Computed values

Within GGA-PBEsol, Sc3Ta2N5O2 [I4/mmm] is found to have a formation energy per atom of -1.67 eV per atom.
Within PET-OMat-S (machine-learned potential), Ti8SiC3 [R-3m] (remark: without LO-TO splitting) is found to have a top zone-centre optical mode of 636 cm-1.
Within GGA-PBEsol, double perovskite La2ZnIrO6 (at 7.5 GPa) is found to have an average volume per atom of 11.9 Å³/atom.
tetragonal Ta4W5 [I4/mmm] was studied in r²SCAN, where its B0 equals 263 GPa.
Pt4GeTe5 [R-3m] was studied in GGA-PBEsol, where its elastic stiffness c33 equals 133.7 GPa, its elastic stiffness c44 equals 72.63 GPa, its polycrystalline Poisson's ratio ν (Hill average) equals 0.339, its aggregate compressional wave velocity VP equals 3.776 km s⁻¹, its aggregate shear-wave velocity VS equals 1.864 km s⁻¹ and its elastic-constant Debye temperature TD equals 223.9 K.
A sheet of Ge2SeTe was studied in rMS-RPBEl (remark: doubtful), where its ionization energy equals 3.95 eV.
Within ωB97X, GeSn3S7Se [R3m] is found to have a calculated band gap of 5.76 eV.
Within GGA-PBEsol, Sc2InSbO6 [R3] (remark: doubtful) is found to have a CBM effective mass of 2.04 m_0.
monoclinic GaIn3P3As [Pm] was studied in GGA-PBEsol, where its formation energy per atom equals -0.22 eV per atom.
Within PET-OMAD-S (machine-learned potential), tetragonal W5Sb4 [I4/m] is found to have an elastic stiffness c11 of 114.6 GPa, an elastic stiffness c12 of 119.5 GPa, an elastic stiffness c13 of 44.10 GPa, an elastic stiffness c33 of 152.9 GPa and an elastic stiffness c44 of 32.31 GPa.
Within r²SCAN, tetragonal GdLa3O [P4/mmm] is found to have a net magnetization of 0.00 μB/atom.
trigonal Hg3ZnS2Te2 [P3m1] was studied in SevenNet-0 (machine-learned potential), where its B0 equals 40 GPa.
Within GGA-PBEsol, tetragonal MnRh5Co2 [I4/mmm] is found to have an elastic stiffness c13 of 178.4 GPa, an elastic stiffness c33 of 356.6 GPa, an elastic stiffness c44 of 189.3 GPa, a largest atomic spin magnetic moment of 2.597 μ_B, a polycrystalline Poisson's ratio ν (Hill average) of 0.253 and an aggregate compressional wave velocity VP of 6.186 km s⁻¹.
orthorhombic Sr2V2O7 [Cmcm] was studied in r²SCAN, where its average volume per atom equals 11.9 Å³/atom. Measurements on Sr2V2O7 (P41) find a volume of 14.50 Å³/atom (diffraction).
Within HISS+SOC, rhombohedral BiInTe3 [R3m] is found to have a calculated lowest direct band-gap energy E_dir of 0.371 eV and a reciprocal of the direction-averaged inverse hole effective mass of 0.148 m_0.
Within r²SCAN, monoclinic TlTaO4 [P2/c] is found to have a calculated lowest direct band-gap energy E_dir of 2.904 eV.
Within r²SCAN, orthorhombic CoPd5Ni6 [Pmm2] is found to have a density of states N(E) averaged over approximately EF ± 0.4 eV of 1.214 states/eV per atom, a degree of spin polarisation around EF of -70.07 % and a largest atomic spin magnetic moment of 2.075 μ_B.
Within r²SCAN, rhombohedral V2TiZr2N5 [R3m] (+0.75% uniaxial strain along [0001]) is found to have an average lateral strain of -0.272 %.
monoclinic Sc5GaN6 [C2/m] was studied in SCAN (remark: doubtful), where its CBM effective mass equals 0.32 m_0.
orthorhombic PbCd4Se5 [Imm2] was studied in PET-MAD-S 1.6 (machine-learned potential) (remark: without LO-TO splitting), where its top zone-centre optical mode equals 184 cm-1.
tetragonal CdSn4Se5 [I4/mmm] was studied in r²SCAN, where its formation energy per atom equals -0.45 eV per atom.
Within GGA-PBEsol, tetragonal TaNbSe5 [P4/nmm] (remark: without LO-TO splitting) is found to have a top zone-centre optical mode of 331 cm-1.
tetragonal Pd4CuNiIn6 [I4/mmm] was studied in GGA-PBEsol, where its average volume per atom equals 16.6 Å³/atom.
Within rVV10, monoclinic Nb2Re2S7Te [Pm] (+1.5% uniaxial strain along [010]) (remark: doubtful: the gap is so narrow that the bands may be inverted) is found to have a reciprocal of the direction-averaged inverse hole effective mass of 1.014 m_0.
Within GGA-PBEsol, tetragonal LaMo2SiGeC [P4mm] is found to have a density of states N(E) averaged over approximately EF ± 0.2 eV of 0.478 states/eV per atom, a shear modulus (VRH average) of 106.1 GPa, a Young's modulus (Voigt–Reuss–Hill average) of 264.5 GPa, an elastic stiffness c11 of 389.6 GPa, an elastic stiffness c12 of 84.32 GPa and an elastic stiffness c13 of 87.96 GPa.
tetragonal SrCaMg2Cu4 [P4/mmm] (+1% uniaxial strain along [100]) was studied in GGA-PBEsol, where its density of states N(E) averaged over approximately EF ± 0.4 eV equals 0.429 states/eV per atom, its strain energy per atom equals 0.182 meV atom⁻¹ and its σ (uniaxial, tension positive) equals 0.385 GPa.
orthorhombic C2Cl4N3P [Cmcm] (at 1.5 GPa) was studied in r²SCAN+rVV10, where its CBM effective mass equals 3.11 m_0.
monoclinic Ag2HgSnS2Se2 [C2] was studied in r²SCAN+D3(BJ), where its optical absorption threshold at 10 per micron equals 1.564 eV, its spectral reflectance at 589 nm equals 25.99 %, its refractive index at 589 nm equals 2.803, its imaginary part of the refractive index at 589 nm equals 0.829, its refractive index at 193 nm equals 2.103 and its imaginary part of the refractive index at 193 nm equals 1.616.
Within r²SCAN, tetragonal ScMn2Al4 [I4/mmm] is found to have a formation energy per atom of -0.37 eV per atom.
Within HSE, hexagonal Co4AgNi [P-6m2] is found to have a formation energy per atom of -0.01 eV per atom.
orthorhombic Mg3HfTi2Ag6 [Cmmm] (+2% uniaxial strain along [100]) was studied in HISS, where its density of states N(E) averaged over approximately EF ± 0.4 eV equals 0.389 states/eV per atom, its degree of spin polarisation around EF equals 1.79 % and its largest atomic spin magnetic moment equals 1.323 μ_B.
CrRu3 [Imm2] was studied in DFT-LDA, where its density of states N(E) averaged over approximately EF ± 0.2 eV equals 1.006 states/eV per atom and its Fermi-surface average of vF equals 4.045 10⁵ m/s.